KNb2Cl11 (P-1) / r²SCAN+rVV10 with independent particles and HSE06's gap, at 589 nm / refractive-index anisotropy Δn at 589 nm (when below the direct energy gap) 0.117 / refractive index n at 589 nm (below the direct band gap) 2.17
calcium aluminum oxide (CaAl2O4) (P2_1/m, No. 11) / HSE06 hybrid DFT / calculated min. direct gap 6.92 eV / theoretical density 3.64 g/cm^3 / ΔE vs. competing phases 0 meV atom⁻¹ [experiment: CaAl2O4 (monoclinic, P21/c): density = 2982 kg/m³]
cesium sodium actinium oxide (Cs4Na3Ac7O14) (P3m1, No. 156) / r2SCAN meta-GGA / magnetic moment 0.00 μB/atom
RbCaIrH6 (F-43m) / DFT (PBEsol) / largest e33 over all crystal orientations 1.35 C/m² / hydrostatic piezoelectric charge coefficient 0.0 pC/N / highest piezoelectric coupling k² for thickness-longitudinal vibration 25.8 % / maximum thickness-shear mode (TSM) coupling k² 70.7 % / largest thin-film transverse piezoelectric coefficient e31,f 2.22 C/m² / highest thin-film figure of merit for energy harvesting (e31,f²/ε) 26.6 GPa
Be2Al2Te5 (Imm2) / DD-r²SCANH with spin-orbit coupling / bandgap difference (lowest direct − fundamental, DD-r2SCANH) 0.15 eV
K2Na(BF4)3 (P21) / r²SCAN+rVV10 / ΔEf -3.22 eV/atom
YHg2 intermetallic (P6/mmm, No. 191) / r²SCAN+rVV10 / volume 23.4 A^3/atom [experiment: volume = 23.23 Å³/atom (diffraction)]
Ba9V2O8(PO4)4 (P-3m1, No. 164) / r2SCAN meta-GGA / volume 15.1 A^3/atom